DFT results

GW (G0W0 from PBE) run on B1 RbCl finished: calculated band-gap energy = 7.76 eV; vs experiment: band gap 8.2 eV (rocksalt, 80 K, direct, Γ15(3/2)-Γ1 interband threshold, optical absorption)
PW91 run on SnGeSi₂O₈ (space group Pmmm) finished: calculated band-gap energy = 2.15 eV
MS2 run on NbTi₅C₃N₃ (space group Cm), -2.4% uniaxial deformation along [100] finished: calculated band-gap energy = 0.00 eV
HSE06@PBE run on Li₃PTe₄ (space group I-42m) finished: calculated band-gap energy = 1.50 eV
HSE06@PBE run on Si2GeO6 (space group C222) finished: calculated band-gap energy = 6.55 eV
GFN1-xTB (tight binding) run on γ-CuI (space group F-43m), at 4 GPa finished: calculated band-gap energy = 2.78 eV; vs experiment: CuI (F-43m) at ambient pressure: band gap 2.95 eV
RPBE run on GeBi₂S₂Te₂, 2D sheet, biaxial strain ε∥ = +1% (remark: doubtful: so small a gap may close between the k-points) finished: calculated band-gap energy = 0.09 eV
rSCAN run on Bi3SbTe6, sheet finished: calculated band-gap energy = 1.06 eV
r²SCAN run on GeBiSbTe₄, 2D sheet finished: calculated band-gap energy = 1.00 eV
DFT-LDA run on InAl₃N₄ (space group P-43m) finished: calculated band-gap energy = 2.77 eV
r²SCAN run on MoNbN₂ (space group Pmm2), at the lattice parameters of WMoN₂ finished: calculated band-gap energy = 0.00 eV
GGA-PBEsol run on HfTiNbN3 (space group Cmcm) finished: calculated band-gap energy = 0.00 eV
PBE0 run on 4H-C finished: calculated band-gap energy = 7.03 eV; vs experiment: C (diamond): band gap 5.5 eV (indirect, CVD diamond, EELS)
B3LYP run on spinel Sc₂ZnO₄ finished: calculated band-gap energy = 5.21 eV
GGA-PBEsol run on half-Heusler BiNiLu, (001) biaxial strain, ε∥ = -1.5%, ε⊥ = 0 (remark: doubtful: the gap is so narrow that the bands may be crossed or inverted) finished: calculated band-gap energy = 0.08 eV
HSE06@PBE run on AlGaN₂ (space group R3m), +1% (11-20) biaxial strain finished: calculated band-gap energy = 3.82 eV
revPBE run on AuScO2 (space group P63/mmc), -1.5% biaxial strain in the (0001) plane finished: calculated band-gap energy = 1.59 eV
AM05 run on Sn₃NbS₄Se₄ (space group Pm) finished: calculated band-gap energy = 0.00 eV
GGA-PBE run on MoS₂, 2D sheet, biaxial strain ε∥ = +1.5% finished: calculated band-gap energy = 1.33 eV
r²SCAN run on AlGa₃As₄ (space group Amm2) finished: calculated band-gap energy = 0.84 eV; vs experiment: Ga0.75Al0.25As (alloy, F-43m): band gap 1.81 eV (film, 300 K, direct, reflectivity)
HSE06@PBE run on HgK₂O₂ (space group I4/mmm), -0.5% uniaxial deformation along [110] finished: calculated band-gap energy = 3.57 eV
GGA-PBE run on ZnMnO2 (space group C2/m) finished: calculated band-gap energy = 0.00 eV
rev-vdW-DF2 run on Te₃O₅Se₄ (space group Amm2) finished: calculated band-gap energy = 0.00 eV
GFN1-xTB (tight binding) run on SnSi₅C₆ (space group Cm), -1% (001) biaxial strain finished: calculated band-gap energy = 1.88 eV